Computed values

- Sn₄Cu₄PtNi₃Sc₄ [P4̄3m]: r²SCAN heat of formation -0.52 eV atom⁻¹
- monoclinic lanthanum oxyorthosilicate: SevenNet-l3i5+D3(BJ) (machine-learned potential) heat of formation -3.42 eV atom⁻¹
- Sn₂Ni₄CaSr [P6̄m2]: WC (remark: doubtful: it includes the strain energy of another functional's geometry) heat of formation -0.36 eV atom⁻¹
- Zn3NiO4 [Cmmm]: HSE (remark: not the ground state) heat of formation -1.42 eV atom⁻¹
- InPt₂U₂ [P4/mbm]: PBEsol+D3(BJ)-ATM (remark: not the ground state) heat of formation -0.30 eV atom⁻¹
- Mo₂Zn₃O₉ [P2₁/m]: SOGGA11 heat of formation -1.60 eV atom⁻¹
- Ga₂ScLa [P4/mmm]: PET-MAD-S 1.6 (machine-learned potential) heat of formation -0.63 eV atom⁻¹
- ScZrFeSi2 [C2/m]: r²SCAN heat of formation -0.75 eV atom⁻¹
- CoZr₂Ge₂ [C2/m]: r²SCAN+rVV10 heat of formation -0.78 eV atom⁻¹
- Ti₅S₄ [I4/m]: r²SCAN heat of formation -1.43 eV atom⁻¹
- Ga₃InAg₃ [P6₃/mmc]: GGA-PBEsol heat of formation 0.04 eV atom⁻¹
- MoW3O6 [R3]: HSE (remark: doubtful: it includes the strain energy of another functional's geometry) heat of formation -1.55 eV atom⁻¹
- Pt₅PdW₂ [C222]: MACE-MPA-0 (machine-learned potential) heat of formation -0.23 eV atom⁻¹
- Ru₂Nb₃Ta [Amm2]: r²SCAN+D3(BJ)-ATM+SOC heat of formation -0.26 eV atom⁻¹
- Ni₃MnSe₄ [P4̄3m]: HSE (remark: doubtful: it includes the strain energy of another functional's geometry) heat of formation -0.11 eV atom⁻¹
- Co₃FeN₄ [P4̄3m]: PET-OMat-S (machine-learned potential) heat of formation -0.03 eV atom⁻¹
- Zn₃STe₂ [Cc]: PET-MAD-S 1.6 (machine-learned potential) heat of formation -0.70 eV atom⁻¹
- VMo₃Se₄Te₄ [P3m1]: LDA (remark: doubtful: it includes the strain energy of another functional's geometry) heat of formation -0.49 eV atom⁻¹
- SnSbSe₃ [R3̄]: r²SCAN+D3(BJ) heat of formation -0.27 eV atom⁻¹
- Cu₃Sr [P6₃/mmc]: PET-MAD-S 1.6 (machine-learned potential) heat of formation -0.07 eV atom⁻¹
- A15 GaNb₃: SCAN (remark: doubtful: it includes the strain energy of another functional's geometry) heat of formation -0.27 eV atom⁻¹
- ZrTiHfS₃Se₃ [R3]: rev-vdW-DF2 heat of formation -1.45 eV atom⁻¹
- SnZrHf₂S₈ [Pm], two-dimensional structure, number of layers: 1: r²SCAN+rVV10 (remark: doubtful: it includes the strain energy of another functional's geometry) heat of formation -1.46 eV atom⁻¹
- Al₆GaInP₄As₄ [Imm2]: GGA-PBEsol heat of formation -0.43 eV atom⁻¹
- Rb2SSe2 [Cmc21]: PBEsol+D3(BJ) (remark: doubtful: it includes the strain energy of another functional's geometry) heat of formation -0.82 eV atom⁻¹
- Sn₂Te₅ [C2/m]: BEEF-vdW (remark: doubtful: it includes the strain energy of another functional's geometry) heat of formation -0.10 eV atom⁻¹
- Sn₂Au₃ [Fdd2]: GGA-PBEsol heat of formation -0.14 eV atom⁻¹
- Y₂Ba₃O₆ [I4/mmm]: GGA-PBEsol heat of formation -3.06 eV atom⁻¹
- rubidium iodate [Pmn2₁]: rSCAN (remark: doubtful: it includes the strain energy of another functional's geometry) heat of formation -1.10 eV atom⁻¹
- germanium diselenide [Fdd2]: WC (remark: doubtful: it includes the strain energy of another functional's geometry) heat of formation -0.18 eV atom⁻¹; vs expt.: GeSe2 (P21/c): formation enthalpy -102 kJ/mol (by combustion calorimetry in fluorine)
- BaLaSr2Zn [Cmcm]: vdW-DF-cx (remark: doubtful: it includes the strain energy of another functional's geometry) heat of formation 0.04 eV atom⁻¹
- CdMg₃AsSe₂I [P1]: GGA-PBEsol heat of formation -0.82 eV atom⁻¹